First-principles data

crystal  space group  case  functional  result  expt.
monoclinic ordered Zn0.75Cd0.25S0.5Se0.5  Cm, #8  -  r2SCAN  harmonic average of the effective mass of holes over crystal directions 0.397 m0; highest Γ-point phonon frequency of the simulation cell 307.2 cm-1; mixing energy relative to Cd2SSe and Zn2SSe in the Cm structure 10.05 meV atom⁻¹  -
tetragonal Au1 Li1 O2 Te2 Y2  P-4m2, #115  +2.4% [100] uniaxial strain, lateral dimensions fixed  HSE06  average nearest-neighbor distance ⟨dNN⟩ 2.535 Å; distance from lithium to the closest atom in its first coordination shell 2.812 Å; distance from Li to its farthest first-shell neighbor 2.883 Å  -
triclinic ordered ZnSn0.5Si0.5SbP  P1, #1  -  LDA  formation energy from the elements -0.09 eV per atom  -
trigonal silver aluminium diselenide (AgAlSe2)  P3m1, #156  -  PET-OMat-S (machine-learned potential)  cell volume per atom 22.0 A^3/atom  AgAlSe2 (I-42d): volume = 23.83 Å³/atom (diffraction)